As measured, CdCsDySe3 (Cmcm) has a band gap of 2.51 eV (single crystal, (001) face). We ran HISS on CdCsDySe3 (Cmcm) (r2SCAN+rVV10 optimized structure) (remark: 4f levels left out) and found that its calculated smallest valence-to-conduction band separation at the same k-point is 3.53 eV.
We ran GGA-PBE on α-PtTi and found that its formation energy from the elements is -0.9 eV per atom.
In the lab, Li2ZnSnSe4 (Pc) shows a band gap of 1.87 eV (monoclinic). When Li2ZnSnSe4 (Pc) (on the r2SCAN structure) is calculated with HSE06 with spin-orbit coupling, the calculated energy gap is 2.5 eV.
When CeIn5Rh (P4/mmm) is measured, the bulk modulus is 78.2 GPa (tetragonal HoCoGa5 type, powder, 10 K, high-pressure x-ray diffraction). When CeIn5Rh (P4/mmm) is calculated with PET-OMat, Reuss's bound at 300 K, on a structure that the potential relaxed and DFT didn't, the bulk modulus B is 63 GPa.
As measured, CaH2O2 (P-3m1) has a shear modulus of 21.2 GPa (single crystal, Brillouin scattering), a Young's modulus of 51.4 GPa (single crystal, Brillouin scattering), a Poisson's ratio of 0.23 (single crystal, Brillouin scattering), a C11 of 102.8 GPa (single crystal, Brillouin scattering), a C12 of 32 GPa (portlandite, single crystal, Brillouin spectroscopy) and a C13 of 8.4 GPa (single crystal, Brillouin scattering). When portlandite CaH2O2 is calculated with LDA, the shear modulus (isotropic average) is 26.0 GPa, the E (polycrystalline average) is 66.8 GPa, the isotropic Poisson's ratio is 0.286, the single-crystal elastic constant C11 is 121 GPa, the single-crystal elastic constant C12 is 42.9 GPa and the single-crystal elastic constant C13 is 22.2 GPa.
In the lab, PtS (P42/mmc) shows a volume of 18.36 Å³/atom (diffraction). When tetragonal PtS is calculated with SCAN, the V/N is 18 A^3/atom.
We ran GGA-PBE on alpha′-NaO5V2 (remark: in its own antiferromagnetic order) and found that its magnetic moment per atom is 0.0 μ_B/atom.
Measurements on BNaO8Si3 (P-1) find a = 7.839, b = 12.373, c = 6.807 Å (triclinic feldspar, B ordered in T1o, single crystal, 300 K, C-1 setting, single-crystal X-ray diffraction, on the paper's own axes). When BNaO8Si3 (P-1) is calculated with RPBE, the cell length a is 6.950 Å, the b-axis length is 7.392 Å, the unit-cell parameter c is 7.620 Å, the unit cell angle ∠(b, c) is 114.46 degrees, the lattice angle β is 101.19 degrees and the interaxial angle gamma is 106.46 degrees.
We ran RPBE on perovskite KCuF3 (I4/mcm) and found that its formation energy from the elements is -2.0 eV per atom.
We ran HSE06+D3 on BaCuHo2O5 (Pnma) (remark: 4f moments left out) and found that its spin moment per Cu atom is 0.71 Bohr magnetons.
As measured, Mn2O3 (Pbca) has a volume of 10.44 Å³/atom (diffraction). We ran HSE06+D3 on α-Mn2O3 (Pbca) and found that its V/N is 10 A^3/atom.
Experimentally, Na2S6Sn2Zn (Fdd2) has a = 12.951, b = 23.58, c = 7.285 Å (293 K, diffraction, on the paper's own axes). When Na2S6Sn2Zn (Fdd2) is calculated with r2SCAN+D4, the cell length a is 13.004 Å, the b-axis length is 23.618 Å and the unit-cell parameter c is 7.281 Å.
In experiments on BiISe (Pnma), a = 8.697, b = 4.221, c = 10.574 Å (293 K, diffraction, on the paper's own axes). We ran HSE06 on BiISe (Pnma) (remark: it relaxed far from the starting structure) and found that its cell length a is 8.789 Å, its b-axis length is 4.227 Å and its unit-cell parameter c is 11.794 Å.
When CaI2 (P-3m1) (r2SCAN+rVV10 optimized structure) is calculated with QSGW, the calculated smallest valence-to-conduction band separation at the same k-point is 7.01 eV.
We ran rev-vdW-DF2, Reuss's bound, as under hydrostatic pressure on alpha-BeH2 and found that its bulk modulus B is 24 GPa.
We ran GGA-PBE on B2Bi2O7Zn (Pba2) and found that its shear modulus (isotropic average) is 44.4 GPa, its E (polycrystalline average) is 114 GPa, its isotropic Poisson's ratio is 0.284, its single-crystal elastic constant C11 is 153 GPa, its single-crystal elastic constant C12 is 53.0 GPa and its single-crystal elastic constant C13 is 58.2 GPa.
We ran HSE06+D3 on Na2O7W2 (Cmce) (remark: D3 may have made this false) and found that its calculated smallest valence-to-conduction band separation at the same k-point is 5.57 eV.
Experimentally, LuNiC2 (Amm2) has a = 3.45, b = 4.479, c = 5.986 Å (295 K, powder X-ray diffraction, on the paper's own axes). When LuNiC2 (Amm2) is calculated with vdW-DF-cx, the cell length a is 3.416 Å, the b-axis length is 4.464 Å and the unit-cell parameter c is 5.915 Å.
We ran vdW-DF-cx on kagome-staircase Ni3O8V2 (remark: in its own antiferromagnetic order) and found that its magnetic moment per atom is 0.0 μ_B/atom.
Experimentally, CaCl2 (Pnnm) has a formation enthalpy of -795.4 kJ/mol (quoted from a thermochemical compilation). We ran r2SCAN+rVV10 on orthorhombic CaCl2 (Pnnm) and found that its formation energy from the elements is -2.8 eV per atom.
Experiment gives CsBiGeS4 (P21/c) a volume of 28.72 Å³/atom (153 K, diffraction). When CsBiGeS4 (P21/c) is calculated with vdW-DF2, the V/N is 32 A^3/atom.
We ran optB88-vdW on K3NaSe8Sn3 (P4/nbm) and found that its V/N is 31 A^3/atom.
In the lab, ClKO3 (P21/m) shows a band gap of 8.0 eV (reflection and photoemission yield spectra). We ran MS2 on monoclinic ClKO3 (P21/m) and found that its calculated smallest valence-to-conduction band separation at the same k-point is 6.03 eV.
When 9R-BaRuO3 (R-3m) is calculated with r2SCAN+D3 (remark: the same as without the splitting, since it is a metal in r²SCAN+D3), the NAC-corrected ω_max at Γ is 643 cm^-1.